DFT results

* MgZn3S2Te2 (R3m): PET-OMAD-S (machine-learned potential) shear modulus (VRH average) 23.09 GPa, Young's modulus E in the Hill approximation 60.77 GPa, C11 92.14 GPa, C12 39.46 GPa, C13 33.79 GPa, C33 96.10 GPa
* ordered Hf0.5Zr1.5Au (P4mm): PET-OMAD-S (machine-learned potential) shear modulus (VRH average) 32.16 GPa, Young's modulus E in the Hill approximation 88.65 GPa, C11 162.5 GPa, C12 81.78 GPa, C13 118.2 GPa, C33 131.6 GPa
* CuAgZnGeS4 (I-4): PET-OMAD-S (machine-learned potential) shear modulus (VRH average) 26.34 GPa, Young's modulus E in the Hill approximation 70.77 GPa, C11 95.04 GPa, C12 64.58 GPa, C13 64.76 GPa, C33 101.2 GPa
* Nb3Au (Pm-3n): PET-OMAD-S (machine-learned potential) shear modulus (VRH average) 55.25 GPa, Young's modulus E in the Hill approximation 150.2 GPa, C11 306.8 GPa, C12 113.9 GPa, C44 37.37 GPa, largest normal-mode wavenumber at the simulation cell's Brillouin-zone center 237.3 cm-1
* MgZnHgO3 (P2/m): CAM-B3LYP+SOC shear modulus (VRH average) 34.42 GPa, Young's modulus E in the Hill approximation 95.23 GPa, largest normal-mode wavenumber at the simulation cell's Brillouin-zone center 721.3 cm-1, mixing enthalpy with respect to R-3m Zn2HgO3 and R-3m Mg2HgO3 -1.683 meV per atom, Voigt-Reuss-Hill Poisson ratio ν_VRH 0.383, polycrystalline P-wave velocity 4.819 km/s
* MgZnGa4O8 (F-43m): PET-OMat-S (machine-learned potential) shear modulus (VRH average) 76.60 GPa, Young's modulus E in the Hill approximation 198.5 GPa, largest normal-mode wavenumber at the simulation cell's Brillouin-zone center 660.5 cm-1, mixing enthalpy with respect to Fd-3m ZnGa2O4 and Fd-3m MgGa2O4 -1.510 meV per atom, Voigt-Reuss-Hill Poisson ratio ν_VRH 0.296, polycrystalline P-wave velocity 6.968 km/s
* MgCu2GeSe3Te (Cm): SevenNet-l3i5 (machine-learned potential) shear modulus (VRH average) 17.41 GPa, Young's modulus E in the Hill approximation 47.25 GPa, Voigt-Reuss-Hill Poisson ratio ν_VRH 0.357, polycrystalline P-wave velocity 3.981 km/s, polycrystalline transverse sound velocity 1.877 km/s, θD from elastic constants 215.9 K
* LaCu2Si (R-3m): MACE-MPA-0 (machine-learned potential) shear modulus (VRH average) 38.24 GPa, Young's modulus E in the Hill approximation 98.34 GPa, C11 174.7 GPa, C12 62.07 GPa, C13 43.11 GPa, C33 88.78 GPa
* CsCl-type YCu: PET-OMAD-S (machine-learned potential) shear modulus (VRH average) 33.67 GPa, Young's modulus E in the Hill approximation 87.45 GPa, C11 111.9 GPa, C12 52.62 GPa, C44 36.68 GPa, largest normal-mode wavenumber at the simulation cell's Brillouin-zone center 162.3 cm-1 [experimental value: C11 113.4 GPa (300 K, experiment quoted from Morris et al. 2004), C12 47.7 GPa, C44 32.3 GPa (300 K, experiment quoted from Morris et al. 2004)]
* YSn2N3 (P-3m1): DFT-PBEsol shear modulus (VRH average) 53.56 GPa, Young's modulus E in the Hill approximation 143.6 GPa, C11 235.8 GPa, C12 107.1 GPa, C13 102.4 GPa, C33 259.0 GPa
* Sc3Au2Cu (P4/mmm): SevenNet-0 (machine-learned potential) shear modulus (VRH average) 14.90 GPa, Young's modulus E in the Hill approximation 42.54 GPa, C11 110.8 GPa, C12 95.03 GPa, C13 89.97 GPa, C33 105.0 GPa
* NiIr7 (Fm-3m): PET-OMat-S (machine-learned potential) shear modulus (VRH average) 175.3 GPa, Young's modulus E in the Hill approximation 442.3 GPa, C11 490.5 GPa, C12 218.7 GPa, C44 207.8 GPa, Voigt-Reuss-Hill Poisson ratio ν_VRH 0.262
* LuCoIrGe2 (I-4m2): PET-OMat-S (machine-learned potential) shear modulus (VRH average) 63.26 GPa, Young's modulus E in the Hill approximation 165.4 GPa, C11 210.8 GPa, C12 107.2 GPa, C13 101.2 GPa, C33 247.0 GPa
* LaTaO4 (P2/c): DFT-PBEsol shear modulus (VRH average) 63.32 GPa, Young's modulus E in the Hill approximation 166.2 GPa, Voigt-Reuss-Hill Poisson ratio ν_VRH 0.312, polycrystalline P-wave velocity 5.442 km/s, polycrystalline transverse sound velocity 2.843 km/s
* Mn4RhAu3 (I4/mmm): SevenNet-0 (machine-learned potential) (remark: not the ground state) shear modulus (VRH average) 17.88 GPa, Young's modulus E in the Hill approximation 51.18 GPa, C11 123.4 GPa, C12 119.9 GPa, C13 133.6 GPa, C33 170.0 GPa
* Ba3Mg3Sb2AsH3 (R3): MACE-MPA-0 (machine-learned potential) shear modulus (VRH average) 24.94 GPa, Young's modulus E in the Hill approximation 59.99 GPa, C11 87.89 GPa, C12 33.81 GPa, C13 16.97 GPa, C33 33.47 GPa